Simulation summary

Compound & Symmetry & Method & Remark & Result & observed \\
\hline
lithium iron palladium nitride (LiFe$_{6}$PdN$_{2}$) & P4/mmm, no. 123 & r²SCAN & - & largest atomic moment 3.03 μB; magnetisation 1.76 T; size of the spin polarisation at Fermi level 63 %; lead of parallel spins over the best other order 28 meV per magnetic atom & - \\
CsCrF3 & I4/mcm & r²SCAN+U & - & largest atomic moment 3.08 μB; magnetisation 0.00 T; lead of parallel spins over the best other order -6 meV per magnetic atom & - \\
tetragonal CdV$_{2}$O$_{4}$ & - & GGA-PBE & - & largest atomic moment 1.41 μB; magnetisation 0.00 T; lead of parallel spins over the best other order -25 meV per magnetic atom & ordered moment = 1.19 μB (powder, for V) \\
double perovskite Ca$_{3}$ReO$_{6}$ & - & r²SCAN & the magnetic order is undecided & largest atomic moment 0.41 μB; magnetisation 0.00 T; lead of parallel spins over the best other order -1 meV per magnetic atom & - \\
manganese dioxide (MnO$_{2}$) & P4$_{2}$/m, no. 84 & r²SCAN+U & - & largest atomic moment 2.70 μB; magnetisation 0.00 T; lead of parallel spins over the best other order -13 meV per magnetic atom & MnO2 (P42/mnm): ordered moment = 2.34 μB (for Mn) \\
Y3MnNi8 & R-3m & r²SCAN & - & largest atomic moment 3.46 μB; magnetisation 0.35 T; size of the spin polarisation at Fermi level 57 %; lead of parallel spins over the best other order 31 meV per magnetic atom & - \\
Fe$_{3}$Pd intermetallic & P6$_{3}$/mmc, no. 194 & r²SCAN & - & largest atomic moment 3.09 μB; magnetisation 2.07 T; size of the spin polarisation at Fermi level 67 %; lead of parallel spins over the best other order 62 meV per magnetic atom & - \\
chromium vanadium chloride (CrVCl$_{4}$) & P2/m, no. 10 & r²SCAN+U & - & largest atomic moment 3.48 μB; magnetisation 0.00 T; lead of parallel spins over the best other order -8 meV per magnetic atom & - \\
barium nickel niobate (Ba$_{3}$NiNb$_{2}$O$_{9}$) & P-3m1, no. 164 & r²SCAN+U & - & largest atomic moment 1.73 μB; magnetisation 0.00 T; lead of parallel spins over the best other order -2 meV per magnetic atom & ordered moment = 1.81 μB (for Ni, 2 K, neutron powder diffraction), saturation moment per atom = 0.1467 μB (polycrystal, in a saturating field, 1.4 K, high-field DC magnetization) \\
lanthanum manganese antimonide (LaMnSb$_{2}$) & P4/nmm, no. 129 & r²SCAN+rVV10 & - & largest atomic moment 4.15 μB; magnetisation 0.00 T; size of the spin polarisation at Fermi level 0.0 %; lead of parallel spins over the best other order -1 meV per magnetic atom & - \\
TiFeNiGa intermetallic & F-43m, no. 216 & r²SCAN & - & largest atomic moment 1.74 μB; magnetisation 0.00 T; size of the spin polarisation at Fermi level 0.0 %; lead of parallel spins over the best other order -60 meV per magnetic atom & - \\
Fe$_{2}$OCl$_{4}$ & C2/m, no. 12 & r²SCAN & - & largest atomic moment 3.37 μB; magnetisation 0.00 T; lead of parallel spins over the best other order -299.9 meV per magnetic atom & - \\
lanthanum cobalt oxide (La$_{4}$Co$_{2}$O$_{9}$) & C2, no. 5 & r²SCAN+U & - & largest atomic moment 2.88 μB; magnetisation 0.00 T & - \\
lithium cobalt ruthenium oxide (Li$_{8}$Co$_{3}$RuO$_{12}$) & P3m1, no. 156 & r²SCAN+U & - & largest atomic moment 1.13 μB; magnetisation 0.06 T; size of the spin polarisation at Fermi level 100 %; lead of parallel spins over the best other order 448.1 meV per magnetic atom & - \\
zinc iron oxide (ZnFeO$_{2}$) & Fdd2, no. 43 & r²SCAN+U+rVV10 & - & largest atomic moment 3.28 μB; magnetisation 0.00 T; lead of parallel spins over the best other order -73 meV per magnetic atom & - \\
barium iron osmium oxide (Ba$_{2}$FeOsO$_{6}$) & P-3m1, no. 164 & r²SCAN & - & largest atomic moment 3.84 μB; magnetisation 0.17 T & - \\
V3O5 & Cmc21 & r²SCAN+U & - & largest atomic moment 1.45 μB; magnetisation 0.65 T; lead of parallel spins over the best other order 2 meV per magnetic atom & V3O5 (P2/c): ordered moment = 1.28 μB (for V, 1.5 K, neutron powder diffraction) \\
protactinium beryllium silicide (PaBeSi) & P6$_{3}$/mmc, no. 194 & r²SCAN & the magnetic order is undecided & largest atomic moment 0.47 μB; magnetisation 0.15 T; size of the spin polarisation at Fermi level 11 %; lead of parallel spins over the best other order 1 meV per magnetic atom & - \\
nickel cobalt vanadium selenide (NiCoVSe$_{4}$) & Imma, no. 74 & r²SCAN & - & largest atomic moment 2.15 μB; magnetisation 0.01 T; size of the spin polarisation at Fermi level 68 % & - \\
Fe$_{7}$Pd intermetallic & Im-3m, no. 229 & r²SCAN & - & largest atomic moment 2.98 μB; magnetisation 2.35 T; size of the spin polarisation at Fermi level 25 %; lead of parallel spins over the best other order 200 meV per magnetic atom & - \\
cesium neptunium bromide (Cs$_{2}$NpBr$_{6}$) & Fm-3m, no. 225 & r²SCAN+rVV10 & - & largest atomic moment 2.96 μB; magnetisation 0.00 T; lead of parallel spins over the best other order -1 meV per magnetic atom & - \\
Sr2Cu3O5 & Cmmm & r²SCAN+rVV10 & - & largest atomic moment 0.47 μB; magnetisation 0.00 T; lead of parallel spins over the best other order -51 meV per magnetic atom & - \\
bismuth copper titanium oxide (Bi$_{2}$CuTiO$_{6}$) & P2$_{1}$/c, no. 14 & r²SCAN+U & - & largest atomic moment 0.55 μB; magnetisation 0.00 T; lead of parallel spins over the best other order -119 meV per magnetic atom & - \\
manganese tetrafluoride (MnF$_{4}$) & I4/mmm, no. 139 & r²SCAN+U & - & largest atomic moment 2.32 μB; magnetisation 0.00 T; lead of parallel spins over the best other order -19.7 meV per magnetic atom & - \\